Calculations on a substitutional Br impurity at the Te site (Br_Te) (next to 3 Hf) in a sheet of Hf2TiSe2Te4 (on 1 of 12 sublattice sites) with v2-sregTM yield a work function Φ of 4.9 eV.
With SCAN+rVV10, we obtain for neutral As on the Al site (As_Al) (site 4 of 4) in Al6AsSb5 (Pmm2, no. 25) (48-atom host supercell, chemical potentials taken from the elemental phases) (remark: doubtful: it includes the strain energy of another functional's geometry) an E_f of 1.6 eV.
With GGA-PBEsol, we obtain for a Ge3C2(110) slab (Imm2, no. 44) (8.1 Å thin film) an IP of 4.6 eV.
Calculations on a TaMn5Al4(110) slab (P4/mmm, no. 123) (8.4 Å thin film) with GGA-PBEsol yield a specific surface energy of 2.1 J m-2.
With r2SCAN+SOC, we obtain for a substitutional Ti impurity at the Hf site (Ti_Hf) (site 1 of 2) in Hf4C2SbAs (P-6m2, no. 187) (on 1 of 16 sublattice sites) a substitution energy of 0.3 eV.
With GGA-PBEsol, we obtain for V3C (Pnma, no. 62) an electronic DOS in a window of about ±0.4 eV centered on the Fermi energy of 0.803 states/eV per atom.
With HSE, we obtain for a substitutional Zr impurity at the Gd site (Zr_Gd) in Gd2Sn2O7 (gadolinium stannate) (Fd-3m, no. 227) (on 1 of 8 sublattice sites) a theoretical max. energy gap near EF of 4.253 eV and a theoretical energy gap between occupied and unoccupied states of 0.000 eV. When undoped Gd2Sn2O7 (Fd-3m) is measured, the band gap is 4.9 eV (experimental value quoted from Pei et al.).
With GGA-PBEsol, we obtain for Mg4In3Ga2 (C2/m, no. 12) a wavenumber of the lowest-lying optical phonon at the Brillouin zone centre (negative if imaginary) of 52.24 cm-1.
Calculations on the (010) surface of Pt5Al (Cmmm) (17.5 Å film) with r2SCAN+SOC yield a specific surface energy of 1.8 J m-2.
Calculations on neutral Au on the Sn site (Au_Sn) in AuCu4Sn (F-43m, no. 216) (calculated in a cell of 24 atoms) with r²SCAN yield an electronic DOS in a window of about ±0.4 eV centered on the Fermi energy of 0.338 states/eV per atom.
With GGA-PBEsol, we obtain for TiRhPtAu (I-4m2, no. 119) a Debye temperature ΘD from the average sound velocity of 329.6 K.
With GGA-PBEsol, we obtain for Y4SnSbSe2 (P2/m, no. 10) a Debye temperature ΘD from the average sound velocity of 287.6 K.
Calculations on neutral Pt on the La site (Pt_La) (site 2 of 4) in La8Ru3Pt2 (P-1, no. 2) (26-atom host supercell, chemical potentials taken from the elemental phases) with GGA-PBEsol yield an E_f of 0.7 eV.
Calculations on a neutral vacancy on the Ru sublattice (V_Ru) in YRuZn2 (I4/mmm, no. 139) (calculated in a cell of 32 atoms) with GGA-PBEsol yield an electronic DOS in a window of about ±0.4 eV centered on the Fermi energy of 0.408 states/eV per atom.
With GGA-PBEsol, we obtain for a neutral O vacancy (2-fold site) in K2BaMnV2O8 (P-3m1) (28-atom cell) a M_tot per cell of 10 μ_B and a largest atomic spin magnetic moment of 4.122 μ_B.
Calculations on Hf3ZrNb2N6 (P-6m2, no. 187) with r²SCAN yield an a-axis lattice constant of 3.083 angstrom and a unit-cell edge length c of 16.52 angstrom.
Calculations on a MoCr2(10-10) slab (P63/mmc, no. 194) (8.2 Å thin film) with MACE-MPA-0 (machine-learned potential) yield a specific surface energy of 2.8 J m-2.
Calculations on a substitutional Pb impurity at the In site (Pb_In) in Mg3Au2In (Pmc21, no. 26) (on 1 of 4 sublattice sites) with HSE yield a substitution energy of 0.4 eV.
Calculations on V substituting for W (14-fold site) in Ta3W4Cr (P4/mmm) (1 in 16) with r2SCAN+SOC yield an electronic DOS in a window of about ±0.4 eV centered on the Fermi energy of 0.626 states/eV per atom.
With r2SCAN+SOC, we obtain for neutral Ta on the Sb site (Ta_Sb) in TaPd9Sb2 (P4/mmm, no. 123) (calculated in a cell of 24 atoms) an electronic DOS in a window of about ±0.4 eV centered on the Fermi energy of 0.508 states/eV per atom.
With r²SCAN, we obtain for a Sc2ZrIn(100) slab (I4/mmm, no. 139) (6.6 Å thin film) an electronic DOS in a window of about ±0.2 eV centered on the Fermi energy of 1.576 states/eV per atom.
Calculations on GeSiO4 (P21/c) with HSE06@PBE yield a theoretical max. energy gap near EF of 5.103 eV and a theoretical energy gap between occupied and unoccupied states of 5.103 eV.
With EAM (force field), we obtain for a FePd5Cu6(001) slab (Immm, no. 71) (11.5 Å thin film) a specific surface energy of 1.6 J m-2.
With GGA-PBEsol, we obtain for AgAl2Te4 (P-42m, no. 111) an electronic DOS in a window of about ±0.4 eV centered on the Fermi energy of 0.396 states/eV per atom.
Calculations on a ScCuSSe(100) slab (C2/m, no. 12) (12.4 Å thin film) with HSEsol yield an EA of 3.6 eV.
With r2SCAN-L, we obtain for an Al2MoO6(001) slab (P42/mnm, no. 136) (12.9 Å thin film) an IP of 5.2 eV.
Calculations on Ba2ZrTiN4 (P4mm, no. 99) with GGA-PBEsol yield a theoretical max. energy gap near EF of 0.713 eV and a theoretical energy gap between occupied and unoccupied states of 0.713 eV.
With HSE, we obtain for a ScCoBN(100) slab (P4/nmm, no. 129) (8.2 Å thin film) a theoretical energy gap of 0.0 eV.
With HISS, we obtain for the (110) surface of WPd5Cu4 (P4/mmm) (3.9 Å film) an electronic DOS in a window of about ±0.2 eV centered on the Fermi energy of 0.384 states/eV per atom.
With rSCAN, we obtain for LiCuAg2Cl4 (I-42m, no. 121) (remark: doubtful: it includes the strain energy of another functional's geometry) an energy of mixing ΔE_mix (reference states: LiAg3Cl4 and LiCu3Cl4, both in space group I-42m) of 4.533 meV/atom.
With GGA-PBEsol, we obtain for ScAg11O18 (P1) a theoretical max. energy gap near EF of 0.391 eV and a theoretical energy gap between occupied and unoccupied states of 0.391 eV.
Calculations on the (100) surface of Pb2HgS3 (C2/m) (6.0 Å film) with HSE yield an IP of 4.9 eV.